Calculated properties

| Formula | Symmetry | Functional | Remark | Result | experimental value |
|---|---|---|---|---|---|
| OsAl2 intermetallic | I4/mmm | BEEF-vdW | - | volume 14.1 Å³ per atom | - |
| potassium lutetium tungstate | C2/c | r2SCAN | - | lattice constant a 10.631 Å; lattice constant b 10.242 Å; lattice constant c 7.490 Å; cell angle β 130.85 degrees | a = 10.576, b = 10.214, c = 7.487 Å (single crystal, single-crystal X-ray diffraction, on the paper's own axes) |
| rubidium indium sulfide (RbInS2) | C2/c | revTPSS | - | energy of formation -0.99 eV per atom | - |
| 1T-NiTe2 | P-3m1 | vdW-DF-cx | - | volume 22.1 Å³ per atom | volume = 22.94 Å³/atom (diffraction) |
| KEuSiS4 | P2_1 | optB88-vdW | - | calculated band gap 0.00 eV | band gap = 1.72 eV |
| NaCl-type ytterbium arsenide | - | SCAN | - | lattice constant a 5.740 Å | a = 5.698 Å (NaCl type) |
| β-uranium(VI) oxide | - | SCAN | it relaxed far from the starting structure | energy of formation -3.10 eV per atom | formation enthalpy = -1220 kJ/mol (β) |
| CsGdHgSe3 | Cmcm | vdW-DF2 | - | lattice constant a 4.471 Å; lattice constant b 16.397 Å; lattice constant c 11.573 Å | a = 4.238, b = 15.73, c = 11.011 Å (153 K, diffraction, on the paper's own axes) |
| dolerophanite (copper oxysulfate) | - | rev-vdW-DF2 | - | volume 12.1 Å³ per atom | volume = 11.94 Å³/atom (diffraction) |
| inverse Heusler Fe2CoGa | - | LAK | - | energy of formation -0.04 eV per atom | - |
| niobium pentafluoride | C2/m | PET-OMat (a learned potential that was trained on PBE), at its own relaxed structure and not DFT's | - | volume 17.1 Å³ per atom | volume = 14.72 Å³/atom (diffraction) |
| Ti3SiC2 | P63/mmc | PBE+D3 | - | net moment 0.00 μB per atom | - |